LDA gives the (010) surface of RbSiH3 (P21/m) (13.4 Å film) a VBM depth below vacuum of 4.06 eV.
r2SCAN gives Fe2RuB3 (R32) a ΔE_f of -0.04 eV atom⁻¹.
r2SCAN+SOC gives BaPdZnAl(11-20) (R3m) (slab thickness = 10.9 Å) an electron work function of 2.73 eV.
PBEsol predicts that Ga2AlP3(010) (Cc) (slab thickness = 11.6 Å) has a conduction band minimum below the vacuum level of 4.37 eV.
HSE06 predicts that In5NP2Sb2(11-20) (R3m) (slab thickness = 6.3 Å) (remark: doubtful: it includes the strain energy of another functional's geometry) has a γ_surf of 0.38 J/m^2.
HSE12 predicts that Sc5Ir4In(101) (P4/mmm) (slab thickness = 9.2 Å) has a theoretical energy gap of 0.00 eV.
r2SCAN gives Ti3Nb2MoSi2 (C2) an avg. distance from Nb to its 14 NNs of 2.903 Å and an avg. distance from Ti to its 14 NNs of 2.910 Å.
HSE06 gives In7GaP4As4 (R3m) a theoretical largest E_g near the Fermi energy of 0.624 eV and a theoretical energy separation between the highest filled and lowest empty states of 0.624 eV.
PBEsol predicts that ordered Cd0.5Hg0.5Se (C2/c) has a conduction-band effective mass of 0.55 m₀.
N12-SX predicts that a (001) film of BaSnCuSe3 (around 9 Å in thickness, indices relative to the ordered structure's axes) has a theoretical energy gap of 0.00 eV.
SevenNet-0 (machine-learned potential) gives V7Rh (I4/mmm) an arithmetic mean of the Voigt and Reuss shear moduli of 23.86 GPa, a Hill Young's modulus E_H of 68.84 GPa, a C11 of 225.9 GPa, a C12 of 206.2 GPa, a C13 of 171.8 GPa and a C33 of 245.5 GPa.
r2SCAN+SOC gives monoclinic HfO2(100) (slab thickness = 10.0 Å) a theoretical direct gap E_g,dir of 4.243 eV. When bulk HfO2 (monoclinic, P21/c) is measured, the smallest direct gap is 5.61 eV (powder, 300 K, diffuse reflectance).
HSE06 predicts that Hf3Cu2Al7 (R-3m) has a theoretical energy gap of 0.00 eV.
PBEsol predicts that Si_Ga in Ti6Ga2C (Fm-3m) (1/8 substitution) has a density of states within about 0.4 eV of the Fermi energy of 1.068 states/eV per atom and a maximum site-projected spin moment of 0.138 μ_B.
PBEsol predicts that ordered Zr2Al0.75In0.25 (Imm2) has a polycrystalline longitudinal sound velocity of 5.386 km/s, a speed of sound (shear waves, polycrystal) of 2.942 km/s and a Debye characteristic temperature from elastic data of 357.7 K.
r2SCAN gives Co_Mn in Mn2Ni5Si (Pbam) (1/8 substitution) a density of states within about 0.4 eV of the Fermi energy of 0.500 states/eV per atom, a spin polarization P close to the Fermi level of -20.77 %, a net spin magnetic moment per cell of 38.6 μ_B and a maximum site-projected spin moment of 3.701 μ_B.
optPBE-vdW predicts that YPd2Ga(001) (Pnma) (slab thickness = 8.3 Å) has a density of states within about 0.2 eV of the Fermi energy of 0.520 states/eV per atom.
r2SCAN gives Sr3MgIn2(110) (P4/mmm) (slab thickness = 5.7 Å) a γ_surf of 0.55 J/m^2.
MACE-MPA-0 (machine-learned potential) gives Bi4YIn3O12 (P1) a speed of sound (shear waves, polycrystal) of 2.253 km/s and a Debye characteristic temperature from elastic data of 303.8 K.
r2SCAN gives Sr5InGa5 (P-6m2) a unit-cell parameter a of 5.836 Å and a c of 10.48 Å.
r2SCAN+SOC gives Nb4GeC2Sb (P-6m2) a density of states within about 0.2 eV of the Fermi energy of 0.500 states/eV per atom.
LDA gives the (11-20) surface of CuAl3 (R-3m) (5.6 Å film) (remark: doubtful: it includes the strain energy of another functional's geometry) a γ_surf of 1.33 J/m^2.
HSE06 gives In2GaPAs2 (Pm) a theoretical largest E_g near the Fermi energy of 0.640 eV and a theoretical energy separation between the highest filled and lowest empty states of 0.640 eV.
r2SCAN gives neutral V_O (site 2 of 2) in LuGe2TaO8 (I-4) (24-atom cell, chemical potentials of the pure elements) an E_form of 3.98 eV.
vdW-DF3-opt2 predicts that neutral Y_In (site 2 of 3) in YSc4In3N8 (Pm) (32-atom cell, chemical potentials of the pure elements) (remark: doubtful: it includes the strain energy of another functional's geometry) has an E_form of -4.22 eV.
r2SCAN gives neutral Hf_i in ordered Hf0.25Zr0.75O2 (I-42m) (periodic cell with 24 atoms) (remark: doubtful: two programs disagree under PBEsol) a reflectance R at λ = 589 nm of 38.99 % and an imaginary refractive index (589 nm) of 2.037.
PBEsol predicts that A15 V3Pt has a density of states within about 0.4 eV of the Fermi energy of 1.226 states/eV per atom, an arithmetic mean of the Voigt and Reuss shear moduli of 106.1 GPa, a Hill Young's modulus E_H of 277.5 GPa, a C11 of 431.3 GPa, a C12 of 144.8 GPa and a C44 of 86.68 GPa.
r2SCAN predicts that neutral Cu_Mg (next to 1 Cu, 12 Mg and 1 Y) in Mg11YCu (C2/m) (periodic cell with 52 atoms) (remark: doubtful: a reported test of magnetic order or of stability may not show what is said of it) has a maximum host-atom displacement Δr_max of 0.864 Å.
PBEsol gives the (100) surface of LiSrBi (Pnma) (12.1 Å film) (remark: doubtful: the cells may differ in a second way, such as a distortion that only some of them made, so their differences needn't come from the stated change) a γ_surf of 0.82 J/m^2.
r2SCAN gives the (001) surface of V4AlSe8 (F-43m) (10.1 Å film) a VBM depth below vacuum of 5.68 eV.
MS0 predicts that gamma-MnO2 (C2/m) (remark: not the ground state) has a magnetic moment of 1.00 μB per atom.
r2SCAN predicts that SrCaAg(110) (C2/m) (slab thickness = 16.1 Å) has a γ_surf of 0.62 J/m^2.